Calculated properties

## tin silicide (SnSi5) (No. 44)
PBE0-1/3 results
calculated lowest direct band-gap energy E_dir: 2.210 eV

## CoBi (P63/mmc)
DFT (LDA) results
incompressibility: 137 GPa

## Cu2GeS2Te (Imm2), +2% uniaxial strain along [010], other dimensions held
DFT (PBEsol) results
remark: doubtful: the gap is so narrow that the bands may be crossed or inverted
calculated lowest direct band-gap energy E_dir: 0.066 eV

## Mo-Ni compound MoNi3 (No. 194)
r²SCAN+rVV10 results
volume: 11.5 Å3/atom
experiment: MoNi3 (Pmmn): volume 11.90 Å³/atom (diffraction)

## Mg2Hg4TeSe5 (No. 8)
PET-OMat-S (machine-learned potential) results
formation energy: -0.50 eV atom⁻¹

## Y6CoO12 (R-3)
hybrid DFT (HSE06) results
magnetic moment: 0.16 μB/atom

## Si5C (Cm)
DFT (PBEsol) results
volume: 16.6 Å3/atom

## Y-Cu-Au compound YCuAu2 (No. 139), fixed YPtAu2 cell
DFT (PBEsol) results
resistivity–mean free path product in the basal plane: 11.10 10⁻¹⁶ Ω m²
ρ0 × λ (∥ c): 19.29 10⁻¹⁶ Ω m²

## magnesium cadmium zinc selenide (Mg2CdZnSe4) (No. 8), +1.6% biaxial strain in (001), no Poisson relaxation
MACE-MPA-0 (machine-learned potential) results
E_strained − E_unstrained: 4.308 meV per atom
half-trace of the in-plane stress tensor (compression negative): 1.544 GPa

## In3TeIS (No. 156)
SevenNet-l3i5 (machine-learned potential) results
elastic stiffness coefficient c44: 11.38 GPa
Poisson's ratio (Voigt–Reuss–Hill average): 0.352
vL (polycrystal): 2.431 km s⁻¹
polycrystalline transverse sound velocity: 1.161 km s⁻¹
elastic Debye temperature θD: 123.2 K

## Sc-Ti-Zn-Al compound ScTiZn4Al2 (No. 123)
DFT (r2SCAN) results
volume: 15.5 Å3/atom

## AuBiIn (F-43m)
BEEF-vdW results
remark: without LO-TO splitting
highest-frequency Γ mode without LO–TO splitting: 84 cm⁻¹

## cesium thallium iodide (CsTl2I3) (No. 164)
hybrid DFT (HSE06) results
remark: without LO-TO splitting
highest-frequency Γ mode without LO–TO splitting: 78 cm⁻¹

## Mg2Hg3SeTe4 (R3m), on the lattice of Mg2Hg3STe4
MACE-MPA-0 (machine-learned potential) results
lowest Γ-point phonon frequency excluding acoustic modes (imaginary reported as negative): 16.84 cm⁻¹

## Ba4TeO3 (No. 221)
DFT (PBEsol) results
remark: doubtful: two programs disagree under PBEsol
calculated energy gap: 1.60 eV

## Si2Al3 (No. 166), fixed Ga2Al3 cell
HISS results
calculated energy gap: 0.00 eV

## calcium tin telluride (CaSnTe2) (No. 123)
DFT (PBEsol) results
GH: 24.64 GPa
E_Hill: 62.35 GPa
elastic stiffness coefficient c11: 78.32 GPa
elastic stiffness coefficient c12: 43.51 GPa
elastic stiffness coefficient c13: 9.90 GPa

## RbNaCdS2 (I-4m2)
PET-OMat-S (machine-learned potential) results
formation energy: -0.93 eV atom⁻¹

## ZrZnCu (P-6m2)
DFT (PBEsol) results
phonon-limited basal-plane resistivity at room temperature: 86.35 μΩ·cm
λe-ph: 0.701
electronic mean free path ℓ at room temperature: 2.884 nm

## Rb2AcBiS4 (P2/m)
MACE-MPA-0 (machine-learned potential) results
volume: 31.4 Å3/atom

## alpha′-CoFe, +2.4% equibiaxial strain in (110)
hybrid DFT (HSE06) results
remark: without LO-TO splitting
highest-frequency Γ mode without LO–TO splitting: 275 cm⁻¹

## Ni-Pt-Al compound NiPtAl2 (No. 123), +1.6% uniaxial deformation along [001], cell otherwise fixed
DFT (r2SCAN) results
mean nearest-neighbor separation: 2.602 Å
d_min(Pt–first shell): 2.602 Å
largest Pt–ligand distance in the first coordination shell: 3.258 Å

## α-Ti3C2Al
DFT (r2SCAN) results
room-temperature resistivity: 16.9 μΩ·cm
experiment: resistivity 35.3 μΩ cm (312 MAX phase, 300 K)

## nickel zirconium fluoride (NiZrF6) (No. 225), -1.5% equibiaxial strain in (001)
DFT (r2SCAN) results
remark: without LO-TO splitting
highest-frequency Γ mode without LO–TO splitting: 699 cm⁻¹

## hafnium zirconium niobium telluride (HfZrNbTe6) (No. 156), -1.6% equibiaxial strain in (0001)
HSE03 results
electronic DOS in a window of about ±0.2 eV centered on the Fermi energy: 0.392 states/eV per atom

## GeO2 (No. 15)
r²SCAN+D3(BJ)-ATM results
remark: doubtful: it includes the strain energy of another functional's geometry
formation energy: -1.78 eV atom⁻¹
experiment: GeO2 (amorphous): formation enthalpy -128.3 kcal/mol (298 K, glass)

## Ag2In2Zr2Te5Se (No. 6)
PET-MAD-S 1.6 (machine-learned potential) results
GH: 12.94 GPa
E_Hill: 33.54 GPa
Γ-point frequency of the computational cell's topmost phonon branch: 209.3 cm⁻¹
E_mix (ref. AgInZrTe3 and AgInZrSe3, both P21/m): 2.865 meV per atom
Poisson's ratio (Voigt–Reuss–Hill average): 0.296
vL (polycrystal): 2.640 km s⁻¹

## lanthanum niobium oxide (LaNbO4) (No. 13)
PET-OMAD-S (machine-learned potential) results
remark: without LO-TO splitting
highest-frequency Γ mode without LO–TO splitting: 749 cm⁻¹
experiment: LaNbO4 (C2/c): highest zone-centre phonon 803 cm⁻¹ (at room temperature, by Raman spectroscopy, on a polycrystal)

## CaB2GeO6 (R-3)
DFT (r2SCAN) results
crystal density: 3.804 g/cm³
mean nearest-neighbor separation: 1.529 Å
unit-cell edge length a: 4.718 Å
c-axis lattice parameter: 15.65 Å
mean distance d_avg of the 6 nearest atoms from the Ca site: 2.380 Å

## Rh-In-Sn compound RhInSn (No. 46)
hybrid DFT (HSE06) results
calculated energy gap: 0.00 eV

## Pt-Au compound Pt3Au2 (No. 166)
DFT (PBEsol) results
electronic DOS in a window of about ±0.2 eV centered on the Fermi energy: 0.992 states/eV per atom
GH: 51.19 GPa
E_Hill: 143.3 GPa
elastic stiffness coefficient c11: 346.3 GPa
elastic stiffness coefficient c12: 199.2 GPa
elastic stiffness coefficient c13: 186.0 GPa

## AuLiCuPSe4 (No. 82), +1.5% axial strain in the [001] direction
DFT (r2SCAN) results
remark: without LO-TO splitting
highest-frequency Γ mode without LO–TO splitting: 384 cm⁻¹